We ran DFT-HSE06 on ErAu2Sn (I4/mmm) and found that its cell volume per atom is 21 Å3/atom.
We ran DFT-HSE06 on Ti2FeRuAl4 (P-4m2) and found that its cell volume per atom is 14 Å3/atom.
We ran MACE-MPA-0 (machine-learned potential) on MnAl2O4 spinel (Fd-3m) (remark: not the ground state) and found that its cell volume per atom is 10 Å3/atom.
We ran PET-OMat-S (machine-learned potential) on Ti5Mo (Cmmm) and found that its cell volume per atom is 17 Å3/atom.
When U2MoWN8 (I4/mmm) is calculated with SevenNet-0 (machine-learned potential), the cell volume per atom is 11 Å3/atom.
We ran DFT-PBEsol on ordered BaS0.2Se0.8 (Immm) and found that its cell volume per atom is 34 Å3/atom.
We ran r²SCAN+SOC on L12 YPd3 (Pm-3m) and found that its cell volume per atom is 17 Å3/atom. Measurements on YPd3 (Pm-3m) find a volume of 16.89 Å³/atom (diffraction).
When Li2Mg2BiAs (P-4m2) is calculated with PBEsol+D3, the cell volume per atom is 22 Å3/atom.
When CePdIn4 (Cmcm) is calculated with DFT-r2SCAN (remark: doubtful), the cell volume per atom is 24 Å3/atom.
When PtAg (R-3m) is calculated with DFT-r2SCAN, the cell volume per atom is 16 Å3/atom.
When PuZn2 (Fd-3m) is calculated with DFT-PBEsol, the cell volume per atom is 18 Å3/atom. Experiment gives it a volume of 19.47 Å³/atom (diffraction).
We ran DFT-r2SCAN on B5PAs3Sb (R3m) and found that its cell volume per atom is 14 Å3/atom.
When LiSr4TaNb2O12 (I4/mmm) is calculated with DFT-HSE06, the cell volume per atom is 13 Å3/atom.
When Ti4Rh2Pt2CuAg3Al4 (I-42m) is calculated with PET-OMat-S (machine-learned potential), the cell volume per atom is 15 Å3/atom.
We ran SevenNet-0 (machine-learned potential) on Co7Pt3 (C2/m) and found that its cell volume per atom is 13 Å3/atom.
We ran DFT-PBEsol on PdPt2Ge4 (P2/m) and found that its cell volume per atom is 17 Å3/atom.
When HfTiPt3 (Cmcm) is calculated with DFT-r2SCAN, the cell volume per atom is 17 Å3/atom.
We ran DFT-r2SCAN on Ta2V3Cu (R-3m) and found that its cell volume per atom is 15 Å3/atom.
We ran DFT-PBEsol on Y4ZnAl (P4/mmm) and found that its cell volume per atom is 26 Å3/atom.
When WVO4 (Pmn2_1) is calculated with DFT-r2SCAN, the cell volume per atom is 11 Å3/atom.
When CoMg4 (Pm-3m) is calculated with DFT-PBEsol, the cell volume per atom is 22 Å3/atom.
When In2BP2As (Cm) is calculated with PET-OMat-S (machine-learned potential), the cell volume per atom is 21 Å3/atom.
We ran DFT-r2SCAN on half-Heusler ZrRuSb and found that its cell volume per atom is 21 Å3/atom.
We ran DFT-PBEsol on ordered CoIn0.2Al0.8 (P4/mmm) and found that its cell volume per atom is 12 Å3/atom.
We ran PET-MAD-S 1.6 (machine-learned potential) on Ir2RhAl4 (P2/m) and found that its cell volume per atom is 15 Å3/atom.
We ran DFT-PBEsol on MnCoPt2Ni2 (P2/m) and found that its cell volume per atom is 12 Å3/atom.
When Hf6ZrTiN2 (Fm-3m) is calculated with DFT-HSE06, the cell volume per atom is 18 Å3/atom.
We ran DFT-r2SCAN on dithallium triselenide (C2/c) and found that its cell volume per atom is 29 Å3/atom.
We ran PET-OMat-S (machine-learned potential) on Ta2NbRu2Cu (P4mm) (remark: doubtful: it relaxed to a cell whose proportions differ from the given one's by over 8%) and found that its cell volume per atom is 16 Å3/atom.
When Hf2ZrTiN4 (R-3m) is calculated with DFT-PBEsol, the cell volume per atom is 11 Å3/atom.
When VFe2Zn3 (P4/mmm) is calculated with SevenNet-l3i5 (machine-learned potential), the cell volume per atom is 13 Å3/atom.
We ran DFT-r2SCAN on Pd2Au7 (P-31m) and found that its cell volume per atom is 17 Å3/atom.